Calculated properties

1. Ga3Al4P6As in R3m: HSE06 hybrid DFT calculated largest Eg near the Fermi energy 1.829 eV, calculated highest occupied to lowest unoccupied eigenvalue gap 1.829 eV
2. AgBSe2 in P1, Sb substitutional on Se (Sb_{Se}) (site 2 of 4), 1/16 substitution: CAM-B3LYP calculated largest Eg near the Fermi energy 3.645 eV, calculated highest occupied to lowest unoccupied eigenvalue gap 3.645 eV, total spin moment ms of the cell 1 μ_B
3. CsRbTl2I4 in P2/m, Hg substitutional on Tl (Hg_{Tl}) (site 1 of 2), 1/8 substitution: CAM-B3LYP (remark: doubtful) calculated largest Eg near the Fermi energy 3.318 eV
4. cadmium cyanamide in R-3m, Ti substitutional on Cd (Ti_{Cd}), 1/16 substitution: DFT (PBEsol) calculated largest Eg near the Fermi energy 2.005 eV, calculated highest occupied to lowest unoccupied eigenvalue gap 0.050 eV
5. wurtzite magnesium telluride, Fe substitutional on Mg (Fe_{Mg}), 1/24 substitution: DFT (PBEsol) (remark: doubtful) calculated largest Eg near the Fermi energy 0.933 eV; vs experimental value: undoped MgTe (β, wurtzite, P63mc): band gap = 3.49 eV (direct)
6. MgCdZnS3 in Cm, neutral S vacancy (V_{S}) (next to 2 Cd, 1 Mg and 1 Zn), supercell of 36 atoms: r2SCANh calculated largest Eg near the Fermi energy 2.964 eV, calculated highest occupied to lowest unoccupied eigenvalue gap 2.964 eV
7. Hf2TiSe6, Sb substitutional on Ti (Sb_{Ti}) in a sheet, 1/4 substitution: HSE06 hybrid DFT calculated largest Eg near the Fermi energy 0.970 eV, calculated highest occupied to lowest unoccupied eigenvalue gap 0.000 eV
8. Ba3Cr2S6 in R-3c, Sb substitutional on S (Sb_{S}), 1/24 substitution: r2SCANh (remark: not the ground state; doubtful) calculated largest Eg near the Fermi energy 1.224 eV, calculated highest occupied to lowest unoccupied eigenvalue gap 1.224 eV, total spin moment ms of the cell 23 μ_B, largest atomic spin magnetic moment 3.284 μ_B
9. tetradymite-type Bi2Se2Te: HSE06+D3(BJ) calculated largest Eg near the Fermi energy 1.145 eV, calculated highest occupied to lowest unoccupied eigenvalue gap 1.145 eV; vs experimental value: Bi2Se2Te (alloy, R-3m): band gap = 0.25 eV (ARPES at 10-80 K)
10. Hf4SSe7 in Pm: r2SCAN+D3(BJ) calculated largest Eg near the Fermi energy 0.785 eV, calculated highest occupied to lowest unoccupied eigenvalue gap 0.785 eV
11. ilmenite-type zinc metasilicate, Co substitutional on Si (Co_{Si}), 1/14 substitution: r2SCAN meta-GGA (remark: doubtful: the run may have ended in a false, metastable or unconverged electronic or spin state) calculated largest Eg near the Fermi energy 1.880 eV, calculated highest occupied to lowest unoccupied eigenvalue gap 0.496 eV
12. GaAl2N3 in P4/nmm: r2SCANh calculated largest Eg near the Fermi energy 3.782 eV, calculated highest occupied to lowest unoccupied eigenvalue gap 3.782 eV; vs experimental value: GaAl2N3 (alloy, P63mc): band gap = 4.87 eV (film, optical transmittance and reflectance)